DFT results

Calculations on tetragonal Dy2O2Te (I4/mmm) with HSE (remark: 4f levels left out) yield a theoretical minimum vertical gap between the valence and conduction bands of 2.99 eV.

Calculations on Rb3Cu2Cl7 (Ccce) with HSE yield a theoretical minimum vertical gap between the valence and conduction bands of 2.68 eV and a mass per unit volume of 3.09 g/cc.

With HSE, we obtain for tetragonal K2HgSnTe4 (I-42m) a theoretical minimum vertical gap between the valence and conduction bands of 1.36 eV.

With r²SCAN, we obtain for monoclinic SbBO3 (P21/c) (NSP calculation) a theoretical minimum vertical gap between the valence and conduction bands of 4.25 eV.

In experiments on SrF2 (Fm-3m), the density is 4.24 g/cm³ (293 K). Calculations on tetragonal SrF2 (P42/mnm) with HSE yield a theoretical minimum vertical gap between the valence and conduction bands of 8.38 eV, a mass per unit volume of 3.55 g/cc and an energy above the lowest-energy combination of other phases of 96 meV/atom.

With r²SCANh, we obtain for tetragonal LiCuO (I4/mmm) a theoretical minimum vertical gap between the valence and conduction bands of 2.78 eV, a mass per unit volume of 4.27 g/cc and an energy above the lowest-energy combination of other phases of -3 meV/atom.

With r²SCAN, we obtain for cubic Sr3Mg3W2O12 (Ia-3d) a theoretical minimum vertical gap between the valence and conduction bands of 3.92 eV.

Calculations on trigonal NiFe2SnS6 (P-3m1) with HSE yield a theoretical minimum vertical gap between the valence and conduction bands of 1.18 eV.

In experiments on MgGeO3 (R-3), the density is 4.97 g/cm³ (ilmenite). In experiments on MgGeO3 (Pbca), the optical gap is 5.68 eV (polycrystal, 295 K, diffuse reflectance). Calculations on ilmenite-type MgGeO3 (R-3) with r²SCANh yield a theoretical minimum vertical gap between the valence and conduction bands of 6.06 eV, a mass per unit volume of 5.01 g/cc and an energy above the lowest-energy combination of other phases of 9 meV/atom.

With GGA-PBE, we obtain for monoclinic CrBO3 (C2/m) a theoretical minimum vertical gap between the valence and conduction bands of 0.54 eV.

Calculations on triclinic Bi2GeTeO8 (P-1) with HSE yield a theoretical minimum vertical gap between the valence and conduction bands of 4.22 eV.

Calculations on trigonal Na2Al2O(BO3)2 (P-31c) with HSE yield a theoretical minimum vertical gap between the valence and conduction bands of 6.14 eV.

With GGA-PBE, we obtain for orthorhombic Be2NF (Ima2) a theoretical minimum vertical gap between the valence and conduction bands of 4.37 eV.

Calculations on cubic CsAg3TiS4 (P-43m) with HSE yield a theoretical minimum vertical gap between the valence and conduction bands of 3.16 eV.

When MgNiFe4O8 (alloy, Fd-3m) is measured, the band gap is 1.92 eV (nanostructure, UV-visible spectroscopy). With r²SCAN+U, we obtain for rhombohedral MgNiFe4O8 (R3m) a theoretical minimum vertical gap between the valence and conduction bands of 2.35 eV.

Calculations on trigonal InThSe3 (P-3m1) with HSE yield a theoretical minimum vertical gap between the valence and conduction bands of 1.23 eV.

Calculations on rhombohedral CsLi3TiS4 (R3m) with r²SCANh yield a theoretical minimum vertical gap between the valence and conduction bands of 4.09 eV, a mass per unit volume of 2.25 g/cc and an energy above the lowest-energy combination of other phases of 41 meV/atom.

Measurements on Li3VO4 (Pmn21) find an optical gap of 3.87 eV (single crystal, UV-visible transmission edge). With HSE, we obtain for hexagonal Li3VO4 (P63mc) a theoretical minimum vertical gap between the valence and conduction bands of 5.80 eV.

Calculations on orthorhombic ordered CsCrBr2.5Cl0.5 (Cmmm) with r²SCAN+U+rVV10 yield a theoretical minimum vertical gap between the valence and conduction bands of 0.81 eV.

With HSE, we obtain for ZrTeI2 (C2/m) a theoretical minimum vertical gap between the valence and conduction bands of 1.41 eV, a mass per unit volume of 4.68 g/cc and an energy above the lowest-energy combination of other phases of 22 meV/atom.

Experimentally, GaS (P63/mmc) has a smallest direct gap of 2.79 eV (powder, diffuse reflectance). Calculations on hexagonal GaS with HSE yield a theoretical minimum vertical gap between the valence and conduction bands of 2.86 eV.

Calculations on monoclinic KMnO4 (C2/c) (NSP calculation) with r²SCAN yield a theoretical minimum vertical gap between the valence and conduction bands of 2.29 eV.

Calculations on Na2TiSbO5F (Pc) with r²SCAN yield a theoretical minimum vertical gap between the valence and conduction bands of 2.70 eV.

Measurements on LiZnN (F-43m) find a band gap of 1.91 eV (at an unstated temperature) and a density of 4.61 g/cm³ (antifluorite type). With HSE, we obtain for LiZnN (F-43m) a theoretical minimum vertical gap between the valence and conduction bands of 1.89 eV, a mass per unit volume of 4.97 g/cc and an energy above the lowest-energy combination of other phases of -117 meV/atom.

With HSE, we obtain for orthorhombic LiLaSiO4 (Pbcn) a theoretical minimum vertical gap between the valence and conduction bands of 6.70 eV, a mass per unit volume of 4.85 g/cc and an energy above the lowest-energy combination of other phases of 36 meV/atom.

With HSEsol, we obtain for rhombohedral Rb2NaAs7 (R3) a theoretical minimum vertical gap between the valence and conduction bands of 2.24 eV, a mass per unit volume of 3.56 g/cc and an energy above the lowest-energy combination of other phases of 21 meV/atom.

With HSE, we obtain for tetragonal Li3ScBi2 (I-42d) a theoretical minimum vertical gap between the valence and conduction bands of 1.66 eV.

With r²SCAN+U, we obtain for trigonal SrNiTeO6 (P312) a theoretical minimum vertical gap between the valence and conduction bands of 1.96 eV.

With HSE, we obtain for monoclinic BaHfSiO5 (C2/c) a theoretical minimum vertical gap between the valence and conduction bands of 6.16 eV.

With PBE0, we obtain for monoclinic LiMgBO3 (C2/c) a theoretical minimum vertical gap between the valence and conduction bands of 7.54 eV, a mass per unit volume of 2.63 g/cc and an energy above the lowest-energy combination of other phases of -14 meV/atom.

Calculations on tetragonal Fe2BrF5 (P4/mmm) with r²SCAN yield a theoretical minimum vertical gap between the valence and conduction bands of 1.44 eV.

With HSE, we obtain for monoclinic Y2TaReN6 (Pc) a theoretical minimum vertical gap between the valence and conduction bands of 1.77 eV.